{"formula": "InSbTe3", "sg": "Cmc21", "xc": "HSE06+D3(BJ)", "calculated band gap [eV]": 0.4}
{"formula": "HfZr3STe7", "sg": "P3m1", "case": "at 1.5 GPa", "xc": "r2SCAN+D3(BJ)", "cell parameter a [Å]": 3.896, "unit-cell edge length c [Å]": 25.86, "mass density [g/cm³]": 6.728, "average nearest-neighbor distance [Å]": 2.825, "minimum distance from S to its nearest neighbors [Å]": 2.568, "longest S bond length in the first coordination shell [Å]": 2.568}
{"formula": "Al3PtFe2", "sg": "P4/mmm", "xc": "vdW-DF2", "DOS near EF (about ±0.2 eV) [states/eV per atom]": 0.817, "maximum spin magnetic moment on a single atom [Bohr magnetons]": 0.000}
{"formula": "HNiTe2", "sg": "Pmn21", "xc": "DFT (LDA)", "calculated band gap [eV]": 0.0}
{"formula": "CdBi2O6", "sg": "P-31m", "expt.": "CdBi2O6 (P321): volume 13.93 Å³/atom (diffraction)", "xc": "DFT-PBEsol", "volume per atom [Å³/atom]": 14}
{"formula": "ordered In0.4Al0.6N", "sg": "C2/m", "case": "biaxially strained by -1% in the (001) plane", "xc": "PET-MAD-S 1.6+D3(BJ) (machine-learned potential)", "volume per atom [Å³/atom]": 10}
{"formula": "GaMn6Ge", "sg": "P-6m2", "xc": "DFT-HSE06", "magnetic moment per atom [μB/atom]": 3.2}
{"formula": "Zn3Rh12Cr", "sg": "P4/mmm", "case": "constrained to the CrPt12Zn3 lattice", "xc": "DFT-HSE06", "calculated band gap [eV]": 0.0}
{"formula": "Sr4Al5La", "sg": "P4/mmm", "xc": "MACE-MPA-0 (machine-learned potential)", "min. optical phonon freq. at Γ (imag. as negative) [cm-1]": 49.11}
{"formula": "ordered Ge0.75Si0.25C", "sg": "P-6m2", "case": "+2% [11-20] uniaxial strain, lateral dimensions fixed", "xc": "GFN1-xTB (tight binding)", "remark": "doubtful: it relaxed to a cell whose proportions differ from the given one's by over 8%", "electron band mass [m0]": 0.57}
{"formula": "CsCl-type CoSi", "sg": "Pm-3m", "case": "ferromagnetically ordered", "xc": "DFT-r2SCAN", "DOS near EF (about ±0.4 eV) [states/eV per atom]": 0.480, "spin polarization P close to the Fermi level [%]": -58.60, "maximum spin magnetic moment on a single atom [Bohr magnetons]": 1.001}
{"formula": "DyCd3", "sg": "I4/mmm", "case": "+2.4% uniaxial strain parallel to [110]", "xc": "v2-sregTM", "magnetic moment per atom [μB/atom]": 0.0}
{"formula": "UNaO3", "sg": "Pm-3m", "xc": "TM", "remark": "doubtful", "electron band mass [m0]": 1.34}
{"formula": "Hg2ZnS3", "sg": "Cc", "xc": "DFT-HSE06", "calculated direct band gap [eV]": 1.191, "median optical excitation energy [eV]": 5.609}
{"formula": "Zr2Al3", "sg": "Cmcm", "xc": "PET-MAD-S 1.6 (machine-learned potential)", "volume per atom [Å³/atom]": 19}
{"formula": "tetragonal Cu2BaS2", "case": "[001]–[100] shear strain: +1.8%", "xc": "DFT-PBEsol", "average nearest-neighbor distance [Å]": 2.524, "minimum distance from Cu to its nearest neighbors [Å]": 2.357, "longest Cu bond length in the first coordination shell [Å]": 2.371}
{"formula": "SrCo3", "sg": "R-3m", "xc": "DFT (LDA)", "remark": "doubtful: it includes the strain energy of another functional's geometry", "enthalpy of formation [eV atom⁻¹]": 0.3}
{"formula": "Y4Ru4Ga", "sg": "C2/m", "case": "on the lattice of Y4Co4Ga", "xc": "DFT-r2SCAN", "average nearest-neighbor distance [Å]": 2.617, "average distance from the Ru site to its first coordination shell [Å]": 2.735}
{"formula": "C3H12AlN", "sg": "R3m", "xc": "rVV10", "remark": "doubtful", "hole effective mass mh* harmonically averaged over directions [m0]": 3.191}
{"formula": "H4Pb2CuO4Br2", "sg": "P4mm", "case": "constrained to the H4Pb2CuO4Cl2 lattice", "xc": "DFT-PBEsol", "magnetic moment per atom [μB/atom]": 0.1}
{"formula": "InRhRuHf", "sg": "P-43m", "xc": "revTPSS", "remark": "doubtful: it includes the strain energy of another functional's geometry", "enthalpy of formation [eV atom⁻¹]": -0.7}
{"formula": "SnAgPd2", "sg": "P4/mmm", "xc": "MACE-MPA-0 (machine-learned potential)", "remark": "without LO-TO splitting", "highest phonon wavenumber at q = 0 (without LO–TO splitting) [cm-1]": 172}
{"formula": "rutile-type RuO2", "case": "biaxially strained by -3% in the (001) plane", "xc": "MACE-MPA-0 (machine-learned potential)", "strain energy per atom [meV per atom]": 15.85, "half-trace of the in-plane stress tensor (compression negative) [GPa]": -8.471}
{"formula": "Pd6MnV", "sg": "P4/mmm", "xc": "MACE-MPA-0 (machine-learned potential)", "volume per atom [Å³/atom]": 15}